orthorhombic hafnium monosilicide (Cmmm, No. 65) by DFT (PBEsol) → V/N 16.9 Å³/atom [expt.: HfSi (Pnma): volume = 16.97 Å³/atom (diffraction)]
orthorhombic ScGeSbTe₄ (Cmme, No. 67), -0.8% biaxial strain in the (001) plane by DFT-LDA → V/N 28.8 Å³/atom